Calculated properties

Crystal; Space group; System; experimental value; Method; Remark; Result
Dy3SnC; Pm-3m; (210) surface; -; r2SCAN meta-GGA; -; E_vac − EF 3.15 eV
AlGeO3; P-31m, no. 162; -; -; r2SCANh; -; "high-frequency relative permittivity 3.20; lowest Γ-point optical vibrational wavenumber 205 cm-1; highest phonon frequency at Γ with the non-analytical term correction 871 cm-1"
Y6NiSi2S14; P3; -; -; r2SCAN meta-GGA; -; "κ-weighted median phonon MFP (r2SCAN, BTE, 300 K) 41.0 nm; fractional four-phonon contribution to the inverse lifetime of heat-carrying phonons at 300 K from Boltzmann transport theory at the r2SCAN level 5.4 %"
GaS2; P-1, no. 2; -; -; r2SCAN+rVV10; -; max. principal κL (300 K, BTE, r2SCAN) 11.43 W/m·K
zincblende HgSe; F-43m, no. 216; wavelength: 633, thickness: 10; -; DFT (PBEsol); -; "reflectivity R(λ = 633 nm) 39 %; plasmonic quality factor −ε1/ε2 at 633 nm 0.00; CIE L* 67; a* 0.00; yellowness (b*) 8; chroma C* 8"
C49 TiSi2; -; -; TiSi2 (Fddd): bulk modulus 148.9 GPa (single crystal, Hill average of Nakamura's measured elastic constants); DFT (PBEsol); -; bulk modulus 142 GPa
CdAg2O4; I4_1/amd, no. 141; -; -; r2SCAN+U; -; cell volume per atom 14.4 A^3/atom
TiFeO3; P-1, no. 2; start: r²SCAN+U; -; DFT (r2SCAN+U); -; Hubbard-corrected r2SCAN band gap underlying one-shot GW 1.56 eV
Y2CaTe4; P2/m, no. 10; -; -; phonons at Γ and the response to a field (r2SCAN+rVV10); -; "static permittivity entered in the AMSET transport calculation 14.4; effective phonon energy for polar optical scattering 24 meV"
Ta2Ho2C3; C2/m, no. 12; -; -; r2SCAN, with independent particles; -; "film extinction coefficient at 193 nm 1.69; thin-film refractive index (n) at λ = 193 nm 2.03; layer thickness d (OD = 3, λ = 193 nm) 63 nm"
Cu3Nb2O8; P-1; -; -; r2SCAN+U; -; net magnetic moment μ 0.00 Bohr magnetons per atom
Mg2CaAs2; P-3m1, no. 164; temperature: 300, grain: 20, mass of: Ca, mass: 87.6; -; Boltzmann equation in r2SCAN, with Ca's mass set to 87.6; -; average lattice thermal conductivity at 300 K for a grain size of 20 nm (BTE, r2SCAN, atomic mass of one element modified) 2.48 W/m·K
L21 FeCo2Si; -; -; ordered moment 2.6 μB (L2_1 full Heusler, for Fe, 300 K, XMCD at L2), saturation magnetisation 1.546 T (bulk); r2SCAN meta-GGA; -; "maximum atomic magnetic moment μ_max 3.10 Bohr magnetons; magnetic polarization J 1.59 T; magnitude of the spin polarisation P at the Fermi energy 70 %"
ZnAg2SiSe3S; Cm, no. 8; temperature: 900, bands: hse06, doping: 19; -; Boltzmann transport at a constant relaxation time (r2SCAN's bands fitted to HSE06's, with spin-orbit coupling); -; "thermopower at 900 K for 10¹⁹ cm⁻³ hole doping within the constant scattering time approximation 516 μV K⁻¹; conductivity mass of holes (p = 10¹⁹ cm⁻³, T = 900 K) 1.20 mₑ; hole Fermi-surface complexity factor (carrier density 10¹⁹ cm⁻³, T = 900 K) 1.9; power factor S²σ at optimal hole doping at 900 K for a relaxation time of 10 fs 37.1 μW/(cm K²); best-axis power factor S²σ at optimal hole doping at 900 K for a relaxation time of 10 fs 78.4 μW/(cm K²); thermoelectric power factor (PF) anisotropy ratio, best/worst axis, with hole doping optimised for the best axis (T = 900 K) 5.0"
ScNiIn; Pmma; -; -; anisotropic Eliashberg theory in r2SCAN; -; Tc (anisotropic Eliashberg, r2SCAN) 1.6 K
Sn2Pd2Mg; P-3m1, no. 164; -; -; r2SCAN, for the best-conducting or the mean polarisation; above a zero of ε1 at 1.39 eV that is too damped to count; energy ħω_pl of the lowest plasma resonance (highest-conductivity or mean polarisation) 12.53 eV
CdAg2SiTe4; I-42m, no. 121; -; -; r2SCANh; -; E_form -0.26 eV per atom
InMnCuSe3; Cm, no. 8; -; -; r2SCAN+rVV10; -; net magnetic moment μ 0.00 Bohr magnetons per atom
ZrLa3O; Pm-3m, no. 221; gap: HSE06, wavelength: 193, period: 100, width: 30, height: 150; -; PBEsol, with independent particles; -; "thin-film refractive index (n) at λ = 193 nm 0.99; film extinction coefficient at 193 nm 1.29"
beta-MoMgO4; -; -; -; a photodiode's simulation (drift-diffusion, with HSE06's gap and AMSET on r2SCAN's bands); -; "photodiode cut-off frequency 0.25 GHz; bandwidth × quantum efficiency 0.25 GHz; photocurrent density at saturation 15.9 A/cm²; QE (λ = 193 nm) 100 %"
PtNiSm2O6; P2_1/c, no. 14; temperature: 300, grain: 50, mass of: Sm, mass: 40.1; -; Boltzmann equation in r2SCAN+U, with Sm's mass set to 40.1; without scattering by spins; "r2SCAN+U Boltzmann-transport lattice thermal conductivity κ_lat at 300 K, averaged over x, y and z, with the mass of one element artificially changed 6.64 W/m·K; lattice thermal conductivity along the most conductive direction at 300 K from the Boltzmann transport equation (r2SCAN+U, atomic mass of one element changed) 7.08 W/m·K; κ_lat along the lowest-conductivity axis (T = 300 K, BTE, r²SCAN+U, mass of one atomic species changed) 6.06 W/m·K; ratio of κph in the most conductive direction to that in the least conductive at 300 K with one element assigned a different mass (BTE, r2SCAN with Hubbard U) 1.17; isotopically pure κ_lat at 300 K (orientational average, phonon BTE, r²SCAN+U, mass substitution on one element) 6.68 W/m·K; κ_lat(300 K) along the a axis from the BTE with r2SCAN+U force constants and mass substitution on one element 6.17 W/m·K"
NiAsO3; P1, no. 1; -; -; Boltzmann equation in r2SCAN+U; -; mean relative phonon linewidth at 300 K (r2SCAN+U) 2.0 %
Zr3O; R32, no. 155; -; -; r2SCAN meta-GGA; -; "ratio of the two largest principal plasma energies (smaller/larger) 0.63; planar-surface αs 45 %; luminous transmittance in daylight (10 nm film) 22 %; plasmonic quality factor −ε1/ε2 at 633 nm 0.00; reflectivity R(λ = 633 nm) 53 %; reflectance contrast between polarisations at 633 nm 8 points"
Hf2Sr3O7; Cmcm, no. 63; -; -; r2SCAN meta-GGA; -; net magnetic moment μ 0.00 Bohr magnetons per atom
Zr2Te3; R-3; -; -; r2SCAN, with independent particles; -; "film extinction coefficient at 193 nm 1.91; thin-film refractive index (n) at λ = 193 nm 1.75; layer thickness d (OD = 3, λ = 193 nm) 56 nm"
MgCd3S4; P-43m; -; -; r2SCAN+rVV10; -; cell volume per atom 24.3 A^3/atom
HfAsTe; Immm, no. 71; -; -; HSE06 hybrid DFT; "without scattering by electrons; metallic, and in good metals electrons carry most of the heat; the lattice part leaves out scattering by electrons, so may be too high"; "a-axis lattice thermal conductivity at 300 K (BTE, HSE06) 15.26 W/m·K; HSE06 phonon thermal conductivity in the b direction at 300 K from Boltzmann transport theory 16.27 W/m·K; c-axis lattice thermal conductivity at 300 K from the Boltzmann transport equation with HSE06 11.27 W/m·K; directionally averaged lattice thermal conductivity κL of the isotopically pure crystal at 300 K from the HSE06 phonon BTE 15.09 W/m·K; lattice thermal conductivity along the most conductive direction at 300 K from the Boltzmann transport equation with HSE06 16.27 W/m·K"
Bi3ScSe6; P21/m; -; -; perturbation theory (r2SCAN); -; ε∞ used in AMSET 13.6
Zn4O3S; I-42m, no. 121; -; -; r2SCAN meta-GGA; -; net magnetic moment μ 0.00 Bohr magnetons per atom
GeV3O9; Cc; -; -; Boltzmann equation in the hybrid HSE06; without scattering by spins; "maximum-to-minimum directional phonon thermal conductivity ratio at 300 K from HSE06 1.3; HSE06 lattice thermal conductivity along the least conductive direction at 300 K 1.84 W/m·K; orientationally averaged κph at T = 300 K from the BTE with HSE06 force constants 2.06 W/m·K"
NbLiCs2S4; Fddd, no. 70; -; -; r2SCAN+rVV10; -; E_form -1.48 eV per atom
UCa3O6; P2_1/c, no. 14; -; UCa3O6 (phase not stated): formation enthalpy -3305.4 kJ/mol, or -3.4258 eV/atom (298.15 K, solution calorimetry); HSE06 hybrid DFT; -; E_form -3.27 eV per atom